Calculated properties

Formula & Space group & System & Method & Remark & CBM effective mass [mₑ] & experimental value \\
\hline
Sr3ZrTi2O9 & P4/mmm & - & GGA-PBEsol & - & 0.61 & - \\
InGaP2 & Cm & at 2 GPa & r²SCAN & - & 0.13 & InGaP2 (alloy, F-43m): electron mass 0.092 m_e (film, optically detected cyclotron resonance) \\
AlGa$_{2}$InO$_{6}$ & R3 & - & GGA-PBE & - & 0.24 & - \\
BaCaH4 & Pmn21 & - & PBE+D3(BJ) & - & 1.03 & - \\
ScGa$_{4}$InN$_{6}$ & Cm & cell parameters taken from InGa$_{4}$AlN$_{6}$ & revPBE & - & 0.20 & - \\
aluminium trichloride & - & two-dimensional (2D) nanosheet & r²SCAN & doubtful & 1.36 & - \\
AlGa$_{3}$N$_{4}$ & Cm & biaxially strained by +1% in the (100) plane & GGA-PBE & - & 0.19 & - \\
LuYLa$_{2}$O$_{6}$ & P3m1 & biaxially strained by -2% in the (0001) plane & GGA-PBEsol & - & 1.47 & - \\
SnSiO4 & P2 & +2% uniaxial strain along [010], other dimensions held & GGA-PBEsol & - & 0.47 & - \\
HfTi3O8 & Pm & +1% biaxial strain in the (001) plane & GGA-PBEsol & - & 1.40 & - \\
SnTiCa$_{2}$O$_{6}$ & P4mm & cell parameters taken from Pb$_{2}$TiSnO$_{6}$ & r²SCAN & doubtful & 0.77 & - \\
BaSnS2 & P21/c & +2% uniaxial strain along [010], other dimensions held & r²SCAN & - & 0.58 & - \\
MgCd2ZnO4 & Pm & - & revTPSS & - & 0.14 & - \\
rock-salt MgS & Fm-3m & +1% biaxial strain in the (001) plane & GGA-PBE & - & 0.35 & - \\
CsCNS & Pnma & shear strain of +2.4% between the [010] and [001] directions & r2SCAN+rVV10 & - & 0.86 & - \\
zirconium(IV) silicate & P2 & cell parameters taken from TiSiO$_{4}$ & GGA-PBEsol & - & 0.84 & - \\
defect chalcopyrite Al$_{2}$CdTe$_{4}$ & - & biaxially strained by +1.5% in the (001) plane & RPBE+D3 & doubtful & 0.25 & - \\
Zr$_{3}$HfS$_{8}$ & P$\bar{4}$m2 & - & GGA-PBEsol & doubtful & 0.25 & - \\
LuLaSi$_{2}$O$_{7}$ & C2 & shear strain of +2.25% between the [100] and [010] directions & GGA-PBE & - & 0.55 & - \\
Na$_{6}$NI$_{3}$ & Fm$\bar{3}$m & - & optB88-vdW & - & 0.21 & - \\
Zn$_{3}$Be$_{2}$S$_{4}$Se & R3m & [11$\bar{2}$0] axis strained uniaxially by +1.6% & GGA-PBEsol & - & 0.21 & - \\
AlNbO4 & P-4m2 & at 6 GPa & GGA-PBE & doubtful & 0.73 & - \\
Zr$_{3}$Cl$_{4}$F$_{2}$ & - & two-dimensional (2D) nanosheet & GGA-PBEsol & doubtful & 0.93 & - \\
BaB$_{2}$C$_{6}$ & Amm2 & - & GGA-PBE & doubtful & 0.62 & - \\